Task: estimate the r2SCAN result for LaMg₂TaO₆ (P2₁, #4).
Answer: magnetic moment 0.0 Bohr magnetons per atom

Q: What does r2SCAN+rVV10 give for AuIrTeBr2 (C2/m)?
A: The volume per atom is 28 Å^3/atom.

Q: What does PBEsol give for CaPb₃Se₄ (Pm3̄m, #221) (compare: mixture)?
A: The PBEsol equilibrium volume is 27.77 Å^3/atom and the PBEsol formation enthalpy ΔH_f at 0 K is -0.903 eV per atom.

Task: estimate the PBE result for HoTa₄C₅ (C2/m, #12).
Answer: volume per atom 12 Å^3/atom

Q: What does r2SCAN give for Li₅CoN₃ (C2/m, #12)?
A: The theoretical density is 2.79 g/cm^3, the energy above the convex hull of competing phases is -21 meV/atom and the cohesive energy (E_coh) is 3.42 eV per atom.

Task: estimate the PBE result for CsAlS2 (Fddd).
Answer: theoretical density 2.85 g/cm^3, energy above the convex hull of competing phases -127 meV/atom and cohesive energy (E_coh) 3.92 eV per atom

Q: What does r2SCAN+rVV10 give for K2V3O8 (P4bm) (remark: the magnetic order is undecided)?
A: The magnetic moment is 0.1 Bohr magnetons per atom.

Q: What does PBE give for CsBaICl₂ (Pnma, #62)?
A: The magnetic moment is 0.0 Bohr magnetons per atom.

Task: estimate the HSE06 with spin-orbit coupling result for SrS (Pm3̄m, #221).
Answer: calculated bandgap 2.7 eV
When SrS (Fm-3m) is measured, the band gap is 4.1 eV.

Q: What does HSE06 give for LiBe(CO₃)F (R3, #146)?
A: The calculated bandgap is 8.1 eV.

Task: estimate the r2SCAN result for La₂CrN₃ (Immm, #71).
Answer: heat of formation -1.3 eV per atom

Q: What does r2SCAN give for HfCuSi₂ (P4/nmm, #129)?
A: The heat of formation is -0.5 eV per atom.

Task: estimate the r2SCAN result for Mn3CSb (R-3m).
Answer: max. atomic moment 3.11 μ_B, volume magnetization μ_0M 0.00 T, magnitude of the spin polarisation P at the Fermi energy 0.0 % and energy by which FM order is favored over the best competing order -185.2 meV per magnetic atom

Q: What does PBE give for EuAuCl (Pnma, #62)?
A: The magnetic moment is 2.3 Bohr magnetons per atom.

Q: What does r2SCAN give for BaGe₂ (P6/mmm, #191)?
A: The theoretical density is 5.52 g/cm^3, the energy above the convex hull of competing phases is 93 meV/atom, the cohesive energy (E_coh) is 3.80 eV per atom and the DOS at the Fermi level is 0.44 per eV per atom.
In experiments on BaGe2 (orthorhombic BaSi2 type, Pnma), the density is 5.14 g/cm³.

Q: What does r2SCAN+U give for Fe₃MoO₆ (R3̄, #148)?
A: The magnetic moment is 0.0 Bohr magnetons per atom.